When PbZn3Se4 in R3m is calculated with PBEsol+D3(BJ), the average electron effective mass is 0.60 mₑ. When MgZr2Si in P4/mmm is calculated with PET-MAD-S 1.6 (machine-learned potential), the cell volume per atom is 19 Å^3/atom. When Sc4N2O3 in C2/m is calculated with GGA-PBEsol, the theoretical bandgap is 1.9 eV. We ran HSE on h-BN-type magnesium oxide (ε_biax = +0.75% in the (11-20) plane) and found that its theoretical bandgap is 5.0 eV. Measurements on unstrained MgO (phase not stated) find a band gap of 7.8 eV (bulk value, approximate). When SrCo3Ga2 in P6/mmm (on the lattice of SrIr3Ga2) is calculated with DFT-LDA, the magnetic moment per atom is 0.4 μB per atom. When Hf5W in P4/mmm is calculated with GGA-PBEsol, the bulk modulus B is 122 GPa. We ran PBEsol+U+SOC on BaMn2P2 in P-3m1 and found that its D(E) averaged from about 0.2 eV below to about 0.2 eV above EF is 0.719 states/eV per atom, its largest atomic spin magnetic moment is 1.810 μB and its maximum magnitude of the site-projected orbital moment is 0.010 μB. When BaMn2P2 (ThCr2Si2-type tetragonal, I4/mmm) is measured, the ordered moment is 4.2 μB (powder, for Mn, neutron diffraction). We ran GGA-PBEsol on wolframite-type nickel molybdate (+2.4% strain along the [100] axis, no transverse cell relaxation) (remark: not the ground state) and found that its theoretical bandgap is 0.2 eV. Measurements on unstrained NiMoO4 (P2/c) find a band gap of 1.7 eV (polycrystal, 295 K, optical reflectance edge). We ran GGA-PBEsol on TaNbRu4Ni2 in I4/mmm and found that its wavenumber of the lowest-lying optical phonon at the Brillouin zone centre (negative if imaginary) is 87.15 cm-1. We ran GGA-PBEsol on NbNi2In in P4/mmm and found that its bulk modulus B is 151 GPa. When Ba2SrTe3 in P-3m1 is calculated with RPA@r2SCAN, the E_f is -2.1 eV per atom. We ran GGA-PBEsol on Hf3MoC4 in Pmmm and found that its theoretical bandgap is 0.0 eV. When MoRuNi2 in I4/mmm is calculated with PET-OMat-S (machine-learned potential), the cell volume per atom is 13 Å^3/atom. We ran rev-vdW-DF2 on PtNi3Ge2 in P4mm and found that its D(E) averaged from about 0.4 eV below to about 0.4 eV above EF is 0.285 states/eV per atom. We ran r2SCAN-L on PdPt2Sb2 in R-3m (-1% strain applied along the [1-100] axis) and found that its D(E) averaged from about 0.2 eV below to about 0.2 eV above EF is 0.380 states/eV per atom. When KFeO3 in R3 is calculated with mBJ, the magnetic moment per atom is 0.0 μB per atom. We ran HSE on Zr2Ir2BiSb in P-4m2 and found that its cell volume per atom is 21 Å^3/atom. We ran r²SCAN on In3Al2AsSb4 in R3m and found that its cell volume per atom is 31 Å^3/atom. When Zn2TiO4 (zinc orthotitanate) in Imma is calculated with GGA-PBEsol, the E_f is -2.2 eV per atom. Experiment gives Zn2TiO4 (alloy, Fd-3m) a formation enthalpy of -1652 kJ/mol (298.15 K, critical compilation of thermochemical measurements). We ran MS2 on SnGe4Si in Imm2 (1.5 GPa) and found that its theoretical bandgap is 0.3 eV. When β-CuCNS in P63mc (ε_biax = +1% in the (10-10) plane) is calculated with r²SCAN, the lattice parameter c is 11.02 Å, the mass density is 2.953 g/cm3, the mean distance to the closest neighbouring atom is 1.472 Å, the shortest Cu nearest-neighbour distance is 1.891 Å, the longest center-to-vertex distance in the Cu coordination polyhedron is 1.891 Å and the εzz (z normal to the (10-10) plane) is -1.170 %. Experimentally, unstrained CuCNS (P63mc) has a = 3.85, c = 10.938 Å. Experimentally, unstrained CuCNS (phase not stated) has a density of 2843 kg/m³ (298 K). When SrCuSi in P4/nmm is calculated with HSE, the D(E) averaged from about 0.2 eV below to about 0.2 eV above EF is 0.373 states/eV per atom. When Cs2AgF5 in P4/mmm is calculated with GGA-PBEsol (remark: doubtful: it relaxed to a cell whose proportions differ from the given one's by over 8%), the bulk modulus B is 19 GPa. We ran HSE on MgCd2ZnTe4 in Amm2 and found that its theoretical bandgap is 1.9 eV.